Calculated properties

Crystal & Symmetry & Theory & V/N [A^3/atom] & experiment \\
\hline
NaO₄I & C2/c & MACE-MPA-0 (machine-learned potential) & 16 & NaO4I (I41/a): volume = 14.18 Å³/atom (diffraction) \\
WMgO₄ & C2/c & HSE06+D3 & 12 & WMgO4 (P2/c): volume = 10.98 Å³/atom (diffraction) \\
orthorhombic InLiS₂ & - & PBEsol & 22 & volume = 22.43 Å³/atom (diffraction) \\
Bi₂LiK₂RbCs₂ & R3m & MACE-MPA-0 (machine-learned potential) & 44 & - \\
GaCdAsS & R3m & r2SCAN & 24 & - \\
AgAu₄Ni & P4/mmm & EAM (force field) & 16 & - \\
CuBaGe₃ & Fmm2 & BEEF-vdW & 22 & - \\
MgAuIn & F-43m & PBEsol & 22 & - \\
NaK₄At₅ & R3̄m & HSE06 & 47 & - \\
AlV₃Nb₂ & R3̄m & PET-MAD-S 1.6 (machine-learned potential) & 16 & - \\
RbBr & R3m & LDA & 37 & RbBr (Fm-3m): volume = 40.65 Å³/atom (diffraction) \\
InAl₃Mg₂Te₈ & Pm & PBEsol & 32 & - \\
AlInSrS₄ & P4/nbm & HSE06 & 26 & - \\
Hf6FeCo2N6 & Fmmm & PBEsol & 11 & - \\
AgYBaSe₃ & Cmcm & HSE06 & 27 & volume = 26.36 Å³/atom (diffraction) \\
SnInNi & F4̄3m & SevenNet-l3i5 (machine-learned potential) & 20 & - \\
Ba3Sr3S2Te2Se2 & P2/m & r2SCAN & 35 & - \\
K₃RbC₄O₄ & Amm2 & SevenNet-0 (machine-learned potential) & 20 & - \\
Mo2AsP2 & Cm & HSE06 & 16 & - \\
MoZrO₄ & I4₁/amd & HSE06 & 10 & - \\
MgCa₃O₁₂ & C2 & HSE06 & 11 & - \\
Ni₄Zr₃SiGe₃ & Imm2 & MACE-MPA-0 (machine-learned potential) & 15 & - \\
AgYSe₂ & P3̄m1 & PBEsol & 23 & - \\
Pd₆Sc₃Lu₂Y & Immm & r2SCAN & 19 & - \\